Calculated properties

Task: estimate the hybrid DFT (HSE06) result for Sr3AsBi in Pmmn.
Answer: volume 36.5 Å³ per atom

Task: estimate the r²SCAN+rVV10 result for CaZrAsPO8 in Cm.
Answer: volume 13.4 Å³ per atom

Task: estimate the DFT (r2SCAN) result for Ti4Nb3MoFe4 in P2/m.
Answer: volume 15.0 Å³ per atom

Task: estimate the SevenNet-l3i5 (machine-learned potential) result for Cu2ZrF8 in I422.
Answer: volume 13.7 Å³ per atom

Q: What does hybrid DFT (HSE06) give for Zr4CuNi in I422?
A: The volume is 18.7 Å³ per atom.

Task: estimate the DFT (r2SCAN) result for Ti2Ni3Si4 in Cmce.
Answer: volume 12.4 Å³ per atom

Q: What does DFT (PBEsol) give for dibarium nitride in R-3m?
A: The volume is 33.6 Å³ per atom.
In experiments on it, the volume is 35.03 Å³/atom (293 K, diffraction).

Task: estimate the PET-OMat-S (machine-learned potential) result for PtCo3Al4 in Im-3m.
Answer: volume 12.5 Å³ per atom

Task: estimate the hybrid DFT (HSE06) result for Y2CuAgSe4 in Pm.
Answer: volume 24.9 Å³ per atom

Task: estimate the DFT (r2SCAN) result for Ag2TeI4 in I4/m.
Answer: volume 37.3 Å³ per atom

Task: estimate the DFT (PBEsol) result for YBi5Sc2O12 in P1.
Answer: volume 15.3 Å³ per atom

Q: What does DFT (r2SCAN) give for Sn2SiSe4 in Cm?
A: The volume is 31.0 Å³ per atom.

Q: What does DFT (PBEsol) give for Rh2PtIn in I4/mmm?
A: The volume is 15.2 Å³ per atom.

Task: estimate the EAM (force field) result for Fe2Co5PtNi4 in P-1.
Answer: volume 11.2 Å³ per atom

Q: What does DFT (r2SCAN) give for Zr4PtIn2Ga in I4/mmm?
A: The volume is 20.2 Å³ per atom.

Task: estimate the SevenNet-l3i5 (machine-learned potential) result for Fe6Pd8CoNi in Cmmm.
Answer: volume 13.7 Å³ per atom